DFT results

| Crystal | Space group | Case | Theory | Remark | Result | lab value |
|---|---|---|---|---|---|---|
| Sn5O6 | P21/c, No. 14 | nitrogen on the oxygen site (N_O) (site 3 of 3), 4.17% N substitution | HSE06 hybrid DFT | doubtful: a hybrid seldom loses a moment, so this one has probably kept a false state from its start | computed width of the largest electronic gap close to E_F 1.660 eV; computed E_LUMO − E_HOMO 0.000 eV; cell spin magnetic moment 0.000 μ_B; largest on-site spin moment 0.000 μ_B | - |
| TlHSnF6 | P1 | Sb substituting for Sn, 1 in 4 | TM | - | computed width of the largest electronic gap close to E_F 1.978 eV; computed E_LUMO − E_HOMO 0.620 eV | - |
| LuAlO3 | Imma | neutral Li interstitial, 40-atom cell | DSH | - | computed width of the largest electronic gap close to E_F 6.207 eV; computed E_LUMO − E_HOMO 0.571 eV; cell spin magnetic moment 1 μ_B; largest on-site spin moment 0.114 μ_B | - |
| SnCd2O4 | Pbam, No. 55 | neutral titanium interstitial (Ti_i), simulation box of 28 atoms | r2SCAN meta-GGA | - | computed width of the largest electronic gap close to E_F 0.925 eV; computed E_LUMO − E_HOMO 0.099 eV | - |
| Mg2SiO4 | Cmc21, No. 36 | gold on the silicon site (Au_Si), 1/10 substitution | HISS | - | computed width of the largest electronic gap close to E_F 3.129 eV; computed E_LUMO − E_HOMO 2.902 eV; cell spin magnetic moment 1 μ_B; largest on-site spin moment 0.439 μ_B | undoped Mg2SiO4 (forsterite, Pnma): band gap = 8.7 eV (300 K, normal-incidence specular reflectance) |
| HgCuAgSiSe4 | I-4, No. 82 | gallium on the mercury site (Ga_Hg), 1/4 substitution | HSE06 hybrid DFT | - | computed width of the largest electronic gap close to E_F 0.252 eV; computed E_LUMO − E_HOMO 0.000 eV | - |
| Zn4Cd2SeTe5 | P3m1, No. 156 | - | HSE06 hybrid DFT | - | computed width of the largest electronic gap close to E_F 1.270 eV; computed E_LUMO − E_HOMO 1.270 eV | - |
| wolframite-type TaGaO4 | - | aluminum on the tantalum site (Al_Ta), 1/4 substitution | HSE06 hybrid DFT | - | computed width of the largest electronic gap close to E_F 2.977 eV; computed E_LUMO − E_HOMO 1.952 eV; cell spin magnetic moment 2 μ_B; largest on-site spin moment 0.703 μ_B | undoped TaGaO4 (P2/c): band gap = 4.61 eV (powder, diffuse reflectance) |
| Zn4Mg3O7 | C2/m, No. 12 | neutral oxygen vacancy (V_O) (next to 6 Zn), simulation box of 28 atoms | HSE06 hybrid DFT | - | computed width of the largest electronic gap close to E_F 2.456 eV; computed E_LUMO − E_HOMO 2.456 eV | - |
| BiRhF6 | R-3 | Hf substituting for Bi, 1 in 4 | r2SCAN+D3(BJ) | - | computed width of the largest electronic gap close to E_F 1.082 eV; computed E_LUMO − E_HOMO 0.000 eV | - |
| ZnCdMgSe3 | Cm, No. 8 | neutral selenium vacancy (V_Se) (next to 2 Cd, 1 Mg and 1 Zn), simulation box of 36 atoms | HSE06 hybrid DFT | - | computed width of the largest electronic gap close to E_F 2.364 eV; computed E_LUMO − E_HOMO 2.364 eV | - |
| SnZnPAs | I212121, No. 24 | - | HSE06 hybrid DFT | doubtful | computed width of the largest electronic gap close to E_F 1.136 eV; computed E_LUMO − E_HOMO 1.136 eV | - |